In the lab, bulk Ni2Si (Pnma) shows a band gap of 0 eV (metallic, no gap).
Task: estimate the PBEsol result for delta-dinickel silicide(100) surface (4.9 Å film).
Answer: calculated band gap 0.00 eV

When bulk MgSiO3 (enstatite, Pbca) is measured, the band gap is 8.8 eV (300 K, normal-incidence specular reflectance).
Task: estimate the LDA result for the (11-20) surface of akimotoite (magnesium metasilicate) (9.4 Å film).
Answer: calculated band gap 3.74 eV

Q: What does HSE06@PBE give for N-melilite (N4O3Si3Y2)?
A: The calculated band gap is 4.16 eV.

When bulk MgSiN2 (wurtzite-type superstructure, orthorhombic, Pna21) is measured, the band gap is 5.6 eV (powder, X-ray absorption and emission spectroscopy).
Q: What does HSE06@PBE give for the (11-20) surface of MgSiN2 (space group P3m1) (10.8 Å film)?
A: The calculated band gap is 2.99 eV.

In the lab, PtS2 (1T layered, P-3m1) shows a band gap of 1.03 eV (few layers, film, 3.8 nm, 77 K, STS).
Task: estimate the SCAN result for a nanosheet of platinum disulfide (PtS2) (space group #164) (4 layers).
Answer: calculated band gap 0.63 eV

Measurements on bulk MgTe (β, wurtzite, P63mc) find a band gap of 3.49 eV (direct).
Q: What does HSE06@PBE give for the (10-10) surface of wurtzite MgTe (space group P63mc) (15.8 Å film)?
A: The calculated band gap is 3.22 eV.

As measured, HfO2 (monoclinic, P21/c) has a band gap of 6.0 eV (approximate).
Q: What does HSE06@PBE give for polar orthorhombic hafnium oxide (space group #29)?
A: The calculated band gap is 6.23 eV.

Task: estimate the rSCAN result for diamond-cubic germanium(001) surface (18.7 Å film, hydrogen-capped).
Answer: calculated band gap 0.70 eV

Q: What does LDA give for the (001) surface of tantalum diarsenide (TaAs2) (space group #12) (20.2 Å film)?
A: The calculated band gap is 0.00 eV.

As measured, bulk MnP4 (monoclinic 8-layer (8L), C2/c) has a band gap of 0.28 eV (single crystal, thermal gap, twice the resistivity activation energy, resistivity vs temperature).
Task: estimate the PBE result for 2-manganese tetraphosphide(010) surface (5.4 Å film) (remark: doubtful).
Answer: calculated band gap 0.00 eV

Task: estimate the HSE06@PBE result for a sheet of SnGeSeTe (space group Pmc21) (1 layer).
Answer: calculated band gap 1.16 eV

Task: estimate the LDA result for CoGeNiSi(001) surface (space group #4) (4.6 Å film).
Answer: calculated band gap 0.00 eV